DFT results

## MnRh2Lu (No. 225)
PBEsol results
magnetic moment: 1.10 Bohr magnetons per atom

## NbWSSe3 (No. 156), -0.5% (0001) biaxial strain
GFN1-xTB (tight binding) results
V/N: 17.7 Å3/atom

## Sn4S3Se (No. 65), +1.5% (001) biaxial strain
PBEsol results
d_max from S to its first coordination shell: 2.941 angstrom
out-of-plane strain normal to (001): -1.136 %

## Gd2Au6Zn3 (No. 167)
PBE+U results
magnetic moment: 1.34 Bohr magnetons per atom

## Ga5Al3Te8 (P3m1)
LDA results
formation enthalpy: -0.32 eV atom⁻¹

## LiPbN (P42/mmc), at 4.5 GPa
RPBE results
electronic DOS in a window of about ±0.2 eV centered on the Fermi energy: 0.239 states/eV per atom

## Ge3S2Se (No. 164)
PET-OMAD-S (machine-learned potential) results
modulus of rigidity (Hill average): 36.20 GPa
E_VRH: 92.46 GPa
elastic stiffness c11: 116.0 GPa
elastic stiffness c12: 37.18 GPa
elastic stiffness c13: 54.82 GPa
elastic stiffness c33: 95.90 GPa

## NbWTe4 (No. 187), -1% [1-100] uniaxial strain
rev-vdW-DF2 results
lattice parameter along the a axis: 3.576 angstrom
unit cell dimension c: 13.93 angstrom
D_calc: 8.419 g/cm^3
mean distance to the closest neighbouring atom: 2.763 angstrom
shortest Nb–X distance (X in the first shell): 2.786 angstrom
d_max from Nb to its first coordination shell: 2.794 angstrom

## La3Sc (No. 44), uniaxial [010] strain of +2.4%, laterally clamped
MACE-MPA-0 (machine-learned potential) results
strain energy per atom: 3.849 meV/atom
axial stress under uniaxial loading (tensile positive): 1.455 GPa

## SnPtS2Se2, 2D form, +2% in-plane uniaxial strain perpendicular to the shortest lattice vector
r²SCAN results
lattice parameter along the a axis: 3.675 angstrom
unit cell dimension b: 6.495 angstrom
mean distance to the closest neighbouring atom: 2.483 angstrom
thickness d from the bottommost to the topmost atom: 2.867 angstrom
shortest Se–X distance (X in the first shell): 2.503 angstrom
d_max from Se to its first coordination shell: 2.707 angstrom

## TiVO4 (No. 7)
PET-OMat-S (machine-learned potential) results
V/N: 10.6 Å3/atom

## MnFe2Ni2 (No. 107), -1% [001] uniaxial strain
PBE results
avg. transverse strain εT: 0.377 %

## TaW2MoN4 (No. 156), -1.2% (0001) biaxial strain
PET-OMAD-S (machine-learned potential) results
V/N: 11.7 Å3/atom

## FeCr2O4 (Fd-3m), +2% biaxial strain in the (001) plane
PBE results
magnetic moment: 0.29 Bohr magnetons per atom
measured: unstrained FeCr2O4 (spinel, Fd-3m): saturation moment per atom 0.11 μB

## Sn4S3Se2Te3 (No. 6), -3.6% [010] uniaxial strain
r²SCAN results
remark: doubtful: it includes the strain energy of another functional's geometry
strain energy per atom: 12.59 meV/atom

## orthorhombic LaTaO4
SevenNet-0 (machine-learned potential) results
formation enthalpy: -3.29 eV atom⁻¹

## In4Al2P3Sb3 (No. 156)
MACE-MPA-0 (machine-learned potential) results
formation enthalpy: -0.18 eV atom⁻¹

## InGaP2 (No. 156), +1.6% [0001] uniaxial strain
PET-OMat-S+D3(BJ) (machine-learned potential) results
V/N: 23.1 Å3/atom

## Na (No. 229)
PBEsol results
V/N: 36.3 Å3/atom
measured: volume 39.49 Å³/atom (293 K, diffraction)

## FeSbAs (No. 31), +1% equibiaxial strain in (001), other strain components zero
PBE results
strain energy per atom: 3.161 meV/atom
avg. in-plane stress (+ = tension): 2.873 GPa

## BaZnOS (No. 63), -3% [100] uniaxial strain
r²SCAN results
strain energy per atom: 5.999 meV/atom
axial stress under uniaxial loading (tensile positive): -3.287 GPa

## cristobalite-type BPO4 (I-4)
PBE results
CBM effective mass: 0.59 m0

## SnGeSi2S8 (No. 143)
r²SCAN results
V/N: 31.1 Å3/atom

## SrSc2ZrO6 (No. 155)
LDA results
V/N: 12.1 Å3/atom

## Mg2ZnO3 (No. 12), ordered, space group C2/m, 44% unlike pairs
PBEsol results
relative energy taking the C2/m atomic ordering with 50% unlike-species pairs as zero: 2.399 meV/atom

## PbTi2SnO6 (No. 225)
PBEsol results
computed smallest direct gap: 1.225 eV

## TiReS4 (No. 187)
vdW-DF results
V/N: 20.2 Å3/atom

## NiP2GeSe6 (No. 5)
vdW-DF-C09 results
highest spin magnetic moment among all atomic sites: 1.112 μ_B

## HfSnO4 (No. 18)
PBEsol results
D_calc: 8.354 g/cm^3
mean distance to the closest neighbouring atom: 2.030 angstrom
lattice parameter along the a axis: 4.867 angstrom
unit cell dimension b: 5.178 angstrom
unit cell dimension c: 5.697 angstrom
average distance from the Sn site to its 7 nearest neighbors: 2.247 angstrom

## Rb3FeNi2F9 (No. 194)
PBE+U results
magnetic moment: 0.00 Bohr magnetons per atom

## CaPbTi2O6 (No. 25)
PBE results
lowest optical phonon frequency at Γ (imaginary shown as negative): 78.13 cm-1
mean high-frequency relative permittivity: 5.302
isotropically averaged refractive index n(λ → ∞): 2.303

## SnGeO2 (P4mm)
rVV10 results
CBM effective mass: 0.31 m0